Calculated properties

| compound | symmetry | system | functional | remark | result | lab value |
|---|---|---|---|---|---|---|
| cubic PdP4F12 | I-43m, cubic | - | r2SCAN+rVV10 | - | G 7 GPa; Young modulus 18 GPa | - |
| monoclinic Sc2V2O7 | C2/m, monoclinic | - | r2SCAN+U+rVV10 | - | largest atomic magnetic moment 0.83 μ_B; magnetisation μ_0M 0.17 T; energy gain of the FM state over the most stable alternative spin configuration 1 meV per magnetic atom | - |
| HgIn4Te2Se | Cm | - | r2SCAN+rVV10 | - | incompressibility 23 GPa | - |
| monoclinic Zn2Pb2SbP3 | C2, monoclinic | - | r2SCAN+rVV10 | - | atomic volume 25.6 Å³/atom | - |
| rhombohedral TlNdTe2 | R-3m, rhombohedral | - | HSE06 | 4f levels left out | calculated bandgap 0.96 eV | - |
| (201)-oriented orthorhombic CuMgO2 surface | Cmme, orthorhombic | - | r2SCAN+rVV10 | - | workfunction 4.36 eV | - |
| Mg2Al2Se4S | P-3m1 | - | r2SCAN+rVV10 | - | G 23 GPa; Young modulus 57 GPa | - |
| (131)-oriented monoclinic Sc5TiN6 surface | C2/m, monoclinic | - | r2SCAN | on (131), N next to Sc, H to N | r2SCAN energy of NH3 fragments coadsorbed on neighboring sites -0.30 eV | - |
| olivine-type Lu2ZnS4 | - | - | r2SCAN | - | magnetic moment per atom 0.00 μB/atom | - |
| (114)-oriented defect chalcopyrite HgAl2S4 surface | - | - | r2SCAN | - | surface formation energy 0.64 J/m² | - |
| HfSe2S | P21/m | (10-2) surface | r2SCAN | - | surface formation energy 0.13 J/m² | - |
| inverse spinel zinc orthostannate | P4122, tetragonal | - | r2SCAN | - | density ρ 6.42 g/cm^3; decomposition energy ΔE_d (compound minus competing phases) 8 meV per atom; E_coh 4.24 eV/atom | Zn2SnO4 (spinel, Fd-3m): density 6.393 g/cm³ (X-ray density) |
| CuHg2InS4 | Pmn21 | (210) surface, slab: large | the study of adsorption in HSE06 (starting from r2SCAN's structures) | at this coverage | hybrid-DFT (HSE06) adsorption energy for *H 0.56 eV | - |
| Ti3SnO8 | Cmmm | (100) surface | r2SCAN | - | surface formation energy 0.70 J/m² | - |
| (0001)-oriented hexagonal LiBa2Cu surface | P63/mmc, hexagonal | - | r2SCAN+rVV10 | - | workfunction 2.60 eV | - |
| hexagonal Zr5Sn3 | P63/mcm, hexagonal | - | r2SCAN+rVV10 | - | heat of formation -0.67 eV/atom | formation enthalpy -570 kJ/mol |